Calculated properties

When RhN2 in Pnnm (-0.8% uniaxial strain along [010]) is calculated with DFT (r2SCAN), the lattice constant a is 4.020 Å, the lattice constant b is 4.829 Å, the lattice constant c is 2.827 Å, the density is 7.923 g/cm³, the mean distance to the nearest neighbour is 1.555 Å and the shortest distance from N to its first shell of neighbours is 1.303 Å. When RhN2 (Pnnm) is measured, a = 3.982, b = 4.858, c = 2.834 Å (on the paper's own axes).
We ran DFT (r2SCAN) on O4Te3U4 in #139 (uniaxially strained by +4.5% along [001]) and found that its largest spin moment on one atom is 2.553 μB.
We ran DFT (PBEsol) on Ge6Ni5Pd3Sn2Sr4 in #42 and found that its density of states within about 0.4 eV of the Fermi level is 0.590 states/eV per atom.
We ran SevenNet-0 (machine-learned potential) on NiO8Sb2Ti in #65 and found that its volume is 11 Å³/atom.
We ran PET-OMat-S (machine-learned potential) on BeHgSe6Te4Zn8 in #5 and found that its volume is 26 Å³/atom.
We ran HSE12 on NiIn2SnO6 in R3 and found that its hole mass (harmonic mean over directions) is 2.128 m_e and its largest spin moment on one atom is 1.783 μB.
When β-cristobalite SiO2 in I-42d (+2.4% biaxial strain in the (100) plane) is calculated with PET-MAD-S 1.6 (machine-learned potential), the volume is 16 Å³/atom. Experiment gives unstrained SiO2 (P3221) a volume of 12.56 Å³/atom (298 K, diffraction).
We ran DFT (r2SCAN) on CdPb3Se8Zn4 in #156 and found that its formation energy is -0.6 eV/atom.
We ran DFT-LDA on hafnium trisulphide in #11 and found that its theoretical smallest direct gap is 0.963 eV. In the lab, HfS3 (monoclinic ZrSe3-type, P21/m) shows a smallest direct gap of 2.3 eV (nanostructure, UV-vis-NIR absorption).
When Sr3Sb2O8 in R-3m is calculated with G0W0+BSE, the binding energy of the lowest direct exciton is 0.906 eV and the refractive index at 589 nm with excitons is 1.856.
When Sr6FeCoC8 in P-1 (on the lattice of Ba6FeCoC8) is calculated with DFT (r2SCAN), the magnetic moment is 0.1 μB/atom.
We ran TPSS on HfGeSi2O8 in P3 (remark: doubtful) and found that its hole mass (harmonic mean over directions) is 2.393 m_e.